Simulation summary

HSEsol run on BaCa3Se4 in P4/mmm finished: calculated minimum direct energy gap = 2.765 eV
PBEsol run on Sr2AgAu5Ga8 in I4mm, #107 finished: formation enthalpy = -0.4 eV per atom
r²SCAN run on Cr3GaC2 in P6_3/mmc, #194, neutral Cr vacancy defect (6-fold site), 48-atom supercell finished: electronic density of states near the Fermi level (within about 0.4 eV) = 0.452 states/eV per atom, spin polarization near the Fermi level = 49.92 %, cell spin magnetic moment = 38.09 μ_B, largest local spin magnetic moment μ_spin = 1.923 μ_B
r²SCAN run on Nb5B2P in I4/mcm, #140 finished: a = 6.205 Å, unit-cell parameter c = 11.53 Å
HSE06 run on Rh4ZnGe2 in P4/mmm, #123, substitutional Cd on the Zn site, on 1 of 4 sublattice sites finished: electronic density of states near the Fermi level (within about 0.4 eV) = 0.281 states/eV per atom
PBEsol run on Ta2WN3(11-20) surface in P-6m2, #187, 5.8-Å-thick slab finished: specific surface energy = 2.8 J/m^2
HSE06 run on Sc2C in P-3m1, #164, substitutional Li on the Sc site, on 1 of 18 sublattice sites finished: electronic density of states near the Fermi level (within about 0.4 eV) = 0.465 states/eV per atom
PBEsol run on Mg2ScPd in F-43m, #216 (remark: without LO-TO splitting) finished: highest-frequency Γ mode without LO–TO splitting = 293 cm-1
PBEsol run on Mn2Ge in P6_3/mmc, #194, substitutional Ag on the Mn site (11-fold site), 25% Ag doping (remark: doubtful) finished: electronic density of states near the Fermi level (within about 0.4 eV) = 0.781 states/eV per atom, spin polarization near the Fermi level = -0.78 %, cell spin magnetic moment = 3.876 μ_B, largest local spin magnetic moment μ_spin = 3.007 μ_B
DD-r2SCANH run on cubic ZnO2, substitutional Sc on the Zn site, on 1 of 16 sublattice sites finished: calculated largest spacing between adjacent energy levels near the Fermi level = 3.993 eV, calculated energy of the lowest unoccupied state relative to the highest occupied state = 0.000 eV, cell spin magnetic moment = 1 μ_B, largest local spin magnetic moment μ_spin = 0.140 μ_B; vs measured: ZnO2 (Pa-3): band gap 4.6 eV (nanostructure, optical absorption)
LDA run on ordered In0.25Al0.75BAs2 in Cm, #8 finished: electronic density of states near the Fermi level (within about 0.4 eV) = 0.094 states/eV per atom
r²SCAN run on Zr3Fe in Cmcm, (100) surface, 4.9 Å film finished: specific surface energy = 1.7 J/m^2